First-principles data

[PBE] VIr5Ag2B2 in P4/mbm: a-axis lattice constant = 9.685 angstrom, unit-cell edge length c = 2.876 angstrom
[PBE] Cl1 O4 P1 Y4 in C2/m: a-axis lattice constant = 13.89 angstrom, lattice parameter b = 3.839 angstrom, unit-cell edge length c = 7.886 angstrom, ρ = 4.454 g/cc, mean distance to the closest neighbouring atom = 2.357 angstrom, lattice parameter β (conventional cell) = 120.5 deg
[r²SCAN] ordered Zr0.75Hf0.25O2 in P4/mmm, under an applied pressure of 4.5 GPa: a-axis lattice constant = 3.573 angstrom, unit-cell edge length c = 10.11 angstrom, ρ = 7.466 g/cc, mean distance to the closest neighbouring atom = 2.187 angstrom, distance from hafnium to the closest atom in its first coordination shell = 2.182 angstrom, d_max from Hf to its first coordination shell = 2.182 angstrom
[PBEsol] As4 Cu6 Hg3 S12 in R3, ε_[0001] = -1.5%, uniaxial: a-axis lattice constant = 13.69 angstrom, unit-cell edge length c = 9.110 angstrom, ρ = 5.618 g/cc, mean distance to the closest neighbouring atom = 2.294 angstrom, distance from mercury to the closest atom in its first coordination shell = 2.516 angstrom, d_max from Hg to its first coordination shell = 2.567 angstrom [experiment: unstrained As4 Cu6 Hg3 S12 (R3): a = 13.73, c = 9.329 Å (diffraction); unstrained As4 Cu6 Hg3 S12 (aktashite, R3): density = 5.5 g/cm³ (experimental density)]
[PBE] orthorhombic Mo2C, ε_[100] = -1.5%, uniaxial: a-axis lattice constant = 4.676 angstrom, lattice parameter b = 6.082 angstrom, unit-cell edge length c = 5.241 angstrom, ρ = 9.085 g/cc, mean distance to the closest neighbouring atom = 2.097 angstrom, distance from molybdenum to the closest atom in its first coordination shell = 2.097 angstrom [experiment: Mo2C (Pbcn): a = 4.731 Å (powder XRD, on the paper's own axes); unstrained Mo2C (β, orthorhombic, Pbcn): density = 9.18 g/cm³]
[PBEsol] As4 Ge2 Sr3 in P21/c, -1% biaxial strain parallel to (001): a-axis lattice constant = 7.517 angstrom, lattice parameter b = 18.23 angstrom, unit-cell edge length c = 7.490 angstrom, ρ = 4.918 g/cc, mean distance to the closest neighbouring atom = 2.660 angstrom, distance from strontium to the closest atom in its first coordination shell = 3.087 angstrom [experiment: As4 Ge2 Sr3 (P21/c): a = 7.625, b = 18.514, c = 7.47 Å (diffraction structure determination, on the paper's own axes)]
[PBEsol] ordered Sn0.3Si0.7 in R3m, -3% biaxial strain parallel to (0001): a-axis lattice constant = 3.954 angstrom, unit-cell edge length c = 50.83 angstrom, ρ = 4.000 g/cc, mean distance to the closest neighbouring atom = 2.394 angstrom, distance from silicon to the closest atom in its first coordination shell = 2.315 angstrom, d_max from Si to its first coordination shell = 2.590 angstrom
[PBE] ordered Sc0.6Al0.4N in R-3m: a-axis lattice constant = 3.086 angstrom, unit-cell edge length c = 37.49 angstrom, ρ = 4.170 g/cc, mean distance to the closest neighbouring atom = 2.156 angstrom, distance from nitrogen to the closest atom in its first coordination shell = 2.112 angstrom, d_max from N to its first coordination shell = 2.222 angstrom
[PBE] La3 Nb1 O7 in Cmcm: a-axis lattice constant = 11.21 angstrom, lattice parameter b = 7.629 angstrom, unit-cell edge length c = 7.825 angstrom, ρ = 6.171 g/cc, mean distance to the closest neighbouring atom = 2.168 angstrom, distance from lanthanum to the closest atom in its first coordination shell = 2.347 angstrom [experiment: a = 11.167, b = 7.629, c = 7.753 Å (diffraction, on the paper's own axes)]
[LDA] 24R-SiC in R3m, ε_[0001] = +1.5%, uniaxial: a-axis lattice constant = 3.063 angstrom, unit-cell edge length c = 61.08 angstrom, ρ = 3.219 g/cc, mean distance to the closest neighbouring atom = 1.882 angstrom, distance from silicon to the closest atom in its first coordination shell = 1.881 angstrom, d_max from Si to its first coordination shell = 1.907 angstrom [experiment: unstrained SiC (27R, R3m): a = 3.073, c = 67.86 Å; unstrained SiC (alpha, wurtzite, P63mc): density = 3.21 g/cm³ (300 K)]
[PBEsol] Au1 In2 Sb2 in P-1: a-axis lattice constant = 6.499 angstrom, lattice parameter b = 6.555 angstrom, unit-cell edge length c = 6.620 angstrom, ρ = 9.057 g/cc, mean distance to the closest neighbouring atom = 2.856 angstrom, distance from indium to the closest atom in its first coordination shell = 2.854 angstrom
[PBE] NbP in I41md: a-axis lattice constant = 3.343 angstrom, unit-cell edge length c = 11.44 angstrom, ρ = 6.436 g/cc, mean distance to the closest neighbouring atom = 2.541 angstrom [experiment: a = 3.325, c = 11.38 Å (NbP type, room-temperature phase), density = 6.5 g/cm³ (tetragonal, 298 K)]
[PBEsol] LaFe4Sb12 in Im-3, +0.75% biaxial strain in the (111) plane: a-axis lattice constant = 9.088 angstrom, ρ = 8.069 g/cc, mean distance to the closest neighbouring atom = 2.573 angstrom, distance from iron to the closest atom in its first coordination shell = 2.521 angstrom, d_max from Fe to its first coordination shell = 2.529 angstrom, ε_zz (z normal to the (111) plane) = -0.583 % [experiment: unstrained LaFe4Sb12 (filled skutterudite, Im-3): a = 9.139 Å]
[PBE+D3(BJ)] Mo2S3Te in P3m1, +3% uniaxial strain along [0001]: a-axis lattice constant = 3.228 angstrom, unit-cell edge length c = 25.62 angstrom, ρ = 5.970 g/cc, mean distance to the closest neighbouring atom = 2.460 angstrom, distance from molybdenum to the closest atom in its first coordination shell = 2.397 angstrom, d_max from Mo to its first coordination shell = 2.708 angstrom
[PBE] B1 Mn2 Si1 Sm1 in Cmcm: a-axis lattice constant = 3.967 angstrom, lattice parameter b = 10.59 angstrom, unit-cell edge length c = 6.973 angstrom
[PBE+U] Ba4 Co1 O12 Re2 in R-3m: a-axis lattice constant = 5.758 angstrom, unit-cell edge length c = 28.10 angstrom [experiment: a = 5.725, c = 27.77 Å (295 K, powder X-ray diffraction)]
[PBE] hcp Lu, ε_[0001] = -1.5%, uniaxial: a-axis lattice constant = 3.512 angstrom, unit-cell edge length c = 5.386 angstrom, ρ = 10.10 g/cc, mean distance to the closest neighbouring atom = 3.371 angstrom, distance from lutetium to the closest atom in its first coordination shell = 3.371 angstrom, d_max from Lu to its first coordination shell = 3.512 angstrom [experiment: unstrained Lu (hcp, P63/mmc): density = 9.835 g/cm³; unstrained Lu (hexagonal, P63/mmc): a = 3.505, c = 5.553 Å]
[PBEsol] S1 Se1 Te1 Zn3 in P3m1, -0.5% biaxial strain parallel to (0001): a-axis lattice constant = 4.008 angstrom, unit-cell edge length c = 9.902 angstrom, ρ = 5.242 g/cc, mean distance to the closest neighbouring atom = 2.407 angstrom, distance from tellurium to the closest atom in its first coordination shell = 2.546 angstrom, d_max from Te to its first coordination shell = 2.621 angstrom
[PBEsol] sillimanite (Al2SiO5): a-axis lattice constant = 7.680 angstrom, lattice parameter b = 5.777 angstrom, unit-cell edge length c = 7.505 angstrom, ρ = 3.232 g/cc, mean distance to the closest neighbouring atom = 1.681 angstrom [experiment: a = 7.675, b = 5.775, c = 7.486 Å (diffraction, on the paper's own axes), density = 3.24 g/cm³ (sillimanite)]
[PBEsol] Au2 In3 Sb1 in R3m, +2% biaxial strain parallel to (0001): a-axis lattice constant = 4.727 angstrom, unit-cell edge length c = 22.58 angstrom, ρ = 9.807 g/cc, mean distance to the closest neighbouring atom = 2.822 angstrom, distance from gold to the closest atom in its first coordination shell = 2.786 angstrom, d_max from Au to its first coordination shell = 2.926 angstrom
[PBE] Ge1 Pd1 Pt3 Si3 in Pm, -1.5% biaxial strain parallel to (100): a-axis lattice constant = 5.780 angstrom, lattice parameter b = 3.566 angstrom, unit-cell edge length c = 6.008 angstrom, ρ = 11.38 g/cc, mean distance to the closest neighbouring atom = 2.462 angstrom, distance from germanium to the closest atom in its first coordination shell = 2.516 angstrom
[PBEsol] Co9 Ta2 W1 in R3m, ε_[11-20] = +0.75%, uniaxial: a-axis lattice constant = 5.069 angstrom, unit-cell edge length c = 18.39 angstrom, ρ = 13.03 g/cc, mean distance to the closest neighbouring atom = 2.451 angstrom, distance from tungsten to the closest atom in its first coordination shell = 2.501 angstrom, d_max from W to its first coordination shell = 2.556 angstrom
[PBE] cubic SrRuO3 in Pm-3m, at 10 GPa: a-axis lattice constant = 3.893 angstrom, ρ = 6.663 g/cc, mean distance to the closest neighbouring atom = 2.108 angstrom, distance from strontium to the closest atom in its first coordination shell = 2.753 angstrom, d_max from Sr to its first coordination shell = 2.753 angstrom, relative change in volume ΔV/V_0 = -5.227 % [experiment: SrRuO3 (orthorhombic perovskite, Pnma) at ambient pressure: density = 6.518 g/cm³]
[PBE+U] Fe1 Mn1 O6 Y2 in P21/c: a-axis lattice constant = 5.323 angstrom, lattice parameter b = 5.763 angstrom, unit-cell edge length c = 9.200 angstrom, lattice parameter β (conventional cell) = 124.8 deg
[PBE] Ni3 Ru7 in Amm2, +0.8% biaxial strain parallel to (100): a-axis lattice constant = 4.229 angstrom, lattice parameter b = 2.712 angstrom, unit-cell edge length c = 22.92 angstrom, ρ = 11.16 g/cc, mean distance to the closest neighbouring atom = 2.593 angstrom, distance from nickel to the closest atom in its first coordination shell = 2.532 angstrom
[PBE+D3(BJ)] Al4TeSeS2 in P3m1, +1.5% uniaxial strain along [1-100]: a-axis lattice constant = 3.763 angstrom, unit-cell edge length c = 16.09 angstrom, ρ = 3.216 g/cc, mean distance to the closest neighbouring atom = 2.442 angstrom, distance from sulfur to the closest atom in its first coordination shell = 2.367 angstrom, d_max from S to its first coordination shell = 2.382 angstrom
[PBE] PbGeS2Se2, sheet: a-axis lattice constant = 3.607 angstrom, lattice parameter b = 6.637 angstrom, mean distance to the closest neighbouring atom = 2.557 angstrom, thickness between the outermost atoms = 3.354 angstrom, distance from selenium to the closest atom in its first coordination shell = 2.577 angstrom, d_max from Se to its first coordination shell = 2.814 angstrom
[PBE] HfZrO4 in I41/a: a-axis lattice constant = 5.099 angstrom, unit-cell edge length c = 10.51 angstrom, ρ = 8.111 g/cc, mean distance to the closest neighbouring atom = 2.065 angstrom, distance from oxygen to the closest atom in its first coordination shell = 2.061 angstrom, d_max from O to its first coordination shell = 2.082 angstrom
[PBE] HfTi4V2N7 in R3m: a-axis lattice constant = 3.015 angstrom, unit-cell edge length c = 51.49 angstrom, ρ = 7.002 g/cc, mean distance to the closest neighbouring atom = 2.114 angstrom
[PBE] Co10 Nd1 Si2 in P4/nmm: a-axis lattice constant = 8.335 angstrom, unit-cell edge length c = 4.592 angstrom
[PBE+D3(BJ)] C3 Si1 in Pmm2, under an applied pressure of 4 GPa: a-axis lattice constant = 2.807 angstrom, lattice parameter b = 5.988 angstrom, unit-cell edge length c = 5.080 angstrom, ρ = 2.494 g/cc, mean distance to the closest neighbouring atom = 1.550 angstrom, distance from carbon to the closest atom in its first coordination shell = 1.339 angstrom
[PBEsol] S2 Zr1 in P21/c: a-axis lattice constant = 6.043 angstrom, lattice parameter b = 6.346 angstrom, unit-cell edge length c = 6.299 angstrom, ρ = 4.328 g/cc, mean distance to the closest neighbouring atom = 2.521 angstrom, lattice parameter β (conventional cell) = 99.28 deg [experiment: S2 Zr1 (hexagonal, P-3m1): density = 3.87 g/cm³]